Task: estimate the r²SCAN result for intermetallic Sr2IrNi2 in Immm.
Answer: V/N 21 Å³/atom

Task: estimate the PET-OMat-S (machine-learned potential) result for B2 MnPd in Pm-3m (-2% biaxial strain in the (110) plane) (remark: not the ground state; without LO-TO splitting).
Answer: highest Γ-point phonon frequency 222 1/cm

Task: estimate the PET-OMAD-S (machine-learned potential) result for Ga2AlSbAs2 in Cm.
Answer: K_0 59 GPa

Task: estimate the r²SCAN result for intermetallic CaAgAl4 in F-43m.
Answer: V/N 20 Å³/atom

Q: What does HSE06 give for zinc titanium oxide (ZnTiO3) in P-1 (+2% (001) biaxial strain)?
A: The theoretical lowest direct band-gap energy E_dir is 5.006 eV.
In the lab, unstrained ZnTiO3 (R-3) shows a band gap of 3.1 eV.

Q: What does HSE06 give for cadmium mercury oxide (CdHgO2) in P63/mmc?
A: The V/N is 17 Å³/atom.
In the lab, CdHgO2 (C2/m) shows a volume of 15.04 Å³/atom (diffraction).

Task: estimate the r2SCAN+rVV10 result for NbW2 in Fd-3m.
Answer: V/N 17 Å³/atom

Task: estimate the r²SCAN result for intermetallic FeMnNi in I4mm (using the FePdNi cell parameters).
Answer: density of states N(E) averaged over approximately E_F ± 0.2 eV 0.317 states/eV per atom, average Fermi velocity 6.080 10⁵ m/s, spin polarisation in the vicinity of the Fermi level -7.50 % and highest spin moment of any atom 3.672 μB

Q: What does GGA-PBEsol give for molybdenum rhodium phosphide (MoRhP) in P-62m?
A: The density of states N(E) averaged over approximately E_F ± 0.2 eV is 0.455 states/eV per atom, the Voigt–Reuss–Hill shear modulus is 123.6 GPa, the Young's modulus (Voigt–Reuss–Hill average) is 321.7 GPa, the elastic constant C11 is 439.0 GPa, the elastic constant C12 is 242.5 GPa and the elastic constant C13 is 166.0 GPa.

Q: What does OFR2 give for HfZr2GeO8 in C2/m?
A: The formation energy per atom is -3.0 eV/atom.

Task: estimate the evGW0@r2SCAN result for cadmium magnesium oxide (CdMg4O5) in I-4m2.
Answer: theoretical energy band gap 3.9 eV

Task: estimate the HSEsol+SOC result for scandium titanium phosphide (ScTiP) in P4/nmm.
Answer: density of states N(E) averaged over approximately E_F ± 0.2 eV 0.667 states/eV per atom

Q: What does r²SCAN give for Y3PdAg2 in P4/mmm (on the lattice of Y3PdZn2)?
A: The lowest optical-branch frequency at the BZ center (negative for an imaginary mode) is 60.51 1/cm.

Q: What does r²SCAN give for intermetallic ScCu4Au in F-43m (using the ScNi4Au cell parameters)?
A: The density of states N(E) averaged over approximately E_F ± 0.2 eV is 0.543 states/eV per atom.

Q: What does SevenNet-0 (machine-learned potential) give for Sr2SiAl7 in P-4m2 (remark: without LO-TO splitting)?
A: The highest Γ-point phonon frequency is 307 1/cm.

Q: What does r²SCAN give for gallium aluminum antimonide (GaAlSb2) in P-4m2?
A: The elastic constant C33 is 85.49 GPa, the elastic constant C44 is 42.22 GPa, the isotropic Poisson ratio (VRH) is 0.247, the empirically predicted hardness H_V is 5.051 GPa, the polycrystalline longitudinal sound velocity is 4.537 km s⁻¹ and the speed of sound (shear waves, polycrystal) is 2.631 km s⁻¹.
Measurements on Al0.5Ga0.5Sb (alloy, F-43m) find a Knoop hardness of 335 kgf/mm² (polycrystal).

Q: What does GGA-PBEsol give for lithium scandium arsenide (Li3ScAs2) in P-3m1?
A: The calculated density is 3.840 g/cm3, the avg. NN distance r_NN is 2.538 angstrom, the cell parameter a is 4.103 angstrom, the cell length c is 6.395 angstrom and the mean Sc-site bond distance (CN = 6) is 2.816 angstrom.

Q: What does DSH give for cubic CdO2 in Pa-3?
A: The theoretical energy band gap is 4.4 eV.

Task: estimate the MACE-MPA-0 (machine-learned potential) result for sodium silver gold carbide (Na3Ag2AuC6) in C2/m.
Answer: K_0 40 GPa

Q: What does GGA-PBEsol give for Zr3Hf3Ge2Si in P-62m?
A: The elastic constant C33 is 199.3 GPa, the elastic constant C44 is 94.97 GPa, the largest normal-mode wavenumber at the simulation cell's Brillouin-zone center is 421.1 1/cm, the isotropic Poisson ratio (VRH) is 0.252, the polycrystalline longitudinal sound velocity is 5.123 km s⁻¹ and the speed of sound (shear waves, polycrystal) is 2.951 km s⁻¹.

Q: What does HSE06 give for Cd5Se4Te in C2/m?
A: The density of states N(E) averaged over approximately E_F ± 0.2 eV is 0.065 states/eV per atom.

Q: What does HSE06 give for YMn2SiP in I4mm?
A: The density of states N(E) averaged over approximately E_F ± 0.2 eV is 0.365 states/eV per atom, the spin polarisation in the vicinity of the Fermi level is -52.38 % and the highest spin moment of any atom is 3.799 μB.

Q: What does r²SCAN give for BaSrCa2Au4Ag4 in C2/m?
A: The formation energy per atom is -0.6 eV/atom.

Task: estimate the r²SCAN result for Y2Ga2Al3As7 in R3m.
Answer: formation energy per atom -0.7 eV/atom